Computed values

## KLiSnN2 (P-4m2), +1% biaxial strain in the (100) plane
PBEsol+D3(BJ) results
energy relative to the unstrained cell: 1.180 meV/atom
mean in-plane stress, positive in tension: 1.265 GPa

## SnCdTe$_2$ (#187)
rSCAN results
remark: doubtful: it includes the strain energy of another functional's geometry
formation energy: -0.2 eV per atom

## hcp Cd (P63/mmc)
r2SCAN+D3(BJ) results
remark: doubtful
mean Fermi velocity: 15.19 10⁵ m/s

## WHfN$_2$ (#164)
PBEsol results
density: 15.12 g/cm³
mean distance to the nearest neighbour: 2.206 Å
lattice constant a: 2.910 Å
lattice constant c: 5.849 Å
mean distance from the W site to its 6 nearest neighbours: 2.185 Å

## GaInN$_2$ (#156)
LDA results
mean electron effective mass: 0.05 electron masses

## TiWGe$_2$ (#25), -2.25% uniaxial strain along [001]
r2SCAN results
longest distance from W to its first shell of neighbours: 3.153 Å
mean transverse strain: 0.694 %

## As$_4$SeO (#7)
r2SCAN+D3(BJ) results
calculated band gap: 0.0 eV

## InFe$_2$Co$_4$Ge (#129)
WC results
net magnetic moment: 1.3 μB per atom

## WNb$_3$O$_8$ (#65)
r2SCAN+rVV10 results
remark: doubtful: it includes the strain energy of another functional's geometry
formation energy: -2.6 eV per atom

## thorium oxide (#225), -1% biaxial strain in the (001) plane
PBEsol+D3(BJ)-ATM results
remark: without LO-TO splitting
highest zone-center phonon frequency: 475 cm⁻¹
measured: ThO2 (Fm-3m): highest zone-centre phonon 466 cm⁻¹ (by Raman spectroscopy, on a single crystal)

## InBP$_2$ (#164)
r2SCAN results
volume: 17 Å³ per atom

## SiGe (#187), +2.4% biaxial strain in the (10-10) plane
GFN1-xTB (tight binding) results
volume: 24 Å³ per atom

## Ni$_2$PtCoSi$_4$ (#6)
PBEsol results
density of states within about 0.4 eV of the Fermi level: 0.294 states/eV per atom

## lead zirconate titanate 50/50 (#87)
mBJ results
hole mass (harmonic mean over directions): 0.740 m_e

## rutile-type iridium dioxide, +1.5% biaxial strain in the (110) plane
MACE-MPA-0 (machine-learned potential) results
volume: 11 Å³ per atom
measured: unstrained IrO2 (P42/mnm): volume 10.68 Å³/atom (diffraction)

## Zr2CN (R-3m)
SevenNet-l3i5 (machine-learned potential) results
volume: 13 Å³ per atom